Computed values

Ba₂CaSiO₅ (P4̄2m) was studied in rigid-ion Morse (force field), where its max. Γ phonon freq. (computed cell) equals 893.6 cm-1.
Within GAM, Ni2AgAl3 (Cmmm) is found to have a lowest q = 0 optical phonon frequency ν_opt (minus sign if imaginary) of 73.71 cm-1.
Within OFR2, Ca2Rh6GaSnGe2 (P-6m2) is found to have a theoretical VBM–CBM gap of 0.00 eV.
AuAl (P63/mmc) (on the lattice of AuSn) was studied in LDA (VWN), where its DOS within ~0.2 eV of E_F equals 0.537 states/eV per atom and its average Fermi velocity equals 8.178 10⁵ m/s.
MgZnGeS₄ (I4̄) was studied in PBEsol, where its mean high-frequency relative permittivity equals 5.812, its n_avg (long-wavelength limit, mean over directions) equals 2.411 and its double refraction (n_e − n_o) equals 0.093.
zirconium cobalt nickel silicide (ZrCoNiSi₂) (I4̄m2) (-1% strain applied along the [001] axis) was studied in HISS, where its net magnetization equals 0.33 μ_B/atom.
yttrium silver telluride (YAgTe₂) (P2/m) was studied in PBEsol, where its ρ equals 6.298 g/cc, its mean nearest-neighbour distance equals 2.822 Å, its lattice parameter along the a axis equals 7.125 Å, its lattice parameter b equals 4.410 Å, its lattice parameter c equals 7.588 Å and its lattice angle β of the conventional cell equals 91.27 deg. As measured, YAgTe2 (trigonal, CuScS2 type, P3m1) has a density of 6.6 g/cm³ (X-ray).
hafnium tantalum fluoride (HfTaF₆) (Fm3̄m) (lattice fixed to that of HfVF₆) was studied in PBEsol+SOC (remark: doubtful: a missing or small moment may come from starting with too little spin, or none), where its DOS within ~0.2 eV of E_F equals 0.801 states/eV per atom.
Ga₃In₂N₄Sb (Imm2) was studied in HSE12s, where its average volume per atom equals 16.8 Å³/atom.
Within r²SCAN, B2 PdCu (Pm3̄m) is found to have a DOS within ~0.4 eV of E_F of 1.086 states/eV per atom, a modulus of rigidity (Hill average) of 52.36 GPa, a VRH-averaged elastic modulus E of 142.8 GPa, a single-crystal elastic constant C11 of 200.7 GPa, a single-crystal elastic constant C12 of 161.4 GPa and a single-crystal elastic constant C44 of 98.45 GPa.
Within PBEsol, yuanjiangite (AuSn) is found to have a formation enthalpy of -0.21 eV/atom. Measurements on it find a formation enthalpy of -30.5 kJ/mol (at 273 K, by metal solution calorimetry).
Cr7Al2 (P-3m1) was studied in PBEsol, where its lowest q = 0 optical phonon frequency ν_opt (minus sign if imaginary) equals 162.2 cm-1.
MgTi₂Pd₃ intermetallic (P4/mmm) was studied in PET-OMat-S (machine-learned potential), where its bulk modulus B equals 121 GPa.
Within PBEsol, MgAu₂Al intermetallic (P4/mmm) is found to have a bulk modulus B of 116 GPa.
Cd₂ScPd₂ intermetallic (C2/m) was studied in LDA, where its DOS within ~0.2 eV of E_F equals 0.479 states/eV per atom.
Within r²SCAN, ZrAl intermetallic (P4/mmm) is found to have an average volume per atom of 19.2 Å³/atom.
Within PET-OMat-S (machine-learned potential), Zr₂Pt₂GeSi (R3m) is found to have a bulk modulus B of 151 GPa.
ZrIr₂In intermetallic (I4/mmm) was studied in HSE06, where its theoretical VBM–CBM gap equals 0.00 eV.
lanthanum osmium silicide (LaOs₂Si₂) (I4/mmm) was studied in r²SCAN, where its e-ph resistivity at room temperature (I ∥ ab) equals 27.64 uOhm cm, its phonon-induced electrical resistivity in the c direction at room temperature equals 11.49 uOhm cm, its electron-phonon mass enhancement parameter λ equals 0.263 and its electron MFP at room temperature equals 8.938 nm.
Within GW (G₀W₀@HSE06), indium gallium aluminum nitride (InGaAl₂N₄) (C2/m) (at p = 2.5 GPa) is found to have a theoretical VBM–CBM gap of 3.76 eV.
Sn₂Si₇C (R3m) (-0.75% biaxial strain parallel to (0001)) was studied in HSE06, where its average volume per atom equals 20.3 Å³/atom.
Ba4Ca3ScSb4 (I-42m) was studied in vdW-DF3-opt1, where its formation enthalpy equals -0.87 eV/atom.
TaRuBi intermetallic (F4̄3m) was studied in LDA, where its hole conductivity effective mass (directional harmonic mean) equals 0.638 m_0.
Ba₂Pt₃ intermetallic (P3̄m1) was studied in LAK (remark: doubtful: it includes the strain energy of another functional's geometry), where its formation enthalpy equals -0.67 eV/atom.
CoPtCu intermetallic (Imm2) was studied in WC, where its net magnetization equals 0.72 μ_B/atom.
cesium potassium sulfide (CsKS) (R3̄m) was studied in PBEsol, where its theoretical E_g^dir equals 2.400 eV.
Within r²SCAN, BaZnIn₃ intermetallic (I4̄m2) is found to have an average volume per atom of 28.0 Å³/atom.
BaAu₂Ga₂ intermetallic (I4/mmm) was studied in r²SCAN, where its lattice parameter along the a axis equals 4.579 Å, its lattice parameter c equals 11.07 Å, its ρ equals 9.599 g/cc and its mean nearest-neighbour distance equals 2.815 Å.
Y₆NiPdAg₄ intermetallic (C2/m) was studied in AM05, where its DOS within ~0.4 eV of E_F equals 0.745 states/eV per atom.
Within r²SCAN, AlLaAg₂ intermetallic (R3̄m) is found to have a bulk modulus B of 66 GPa.
Sc₃CoAl₃Sn₂ intermetallic (P6̄2m) (lattice fixed to that of Sc₃CoAl₃Ge₂) was studied in GAM, where its DOS within ~0.2 eV of E_F equals 0.387 states/eV per atom.
Ta₂TiRh₉ intermetallic (P3̄m1) was studied in r²SCAN, where its ρ equals 12.96 g/cc, its mean nearest-neighbour distance equals 2.717 Å, its lattice parameter along the a axis equals 5.445 Å, its lattice parameter c equals 6.667 Å and its average nearest-neighbor distance at the 12-coordinate Ti site equals 2.719 Å.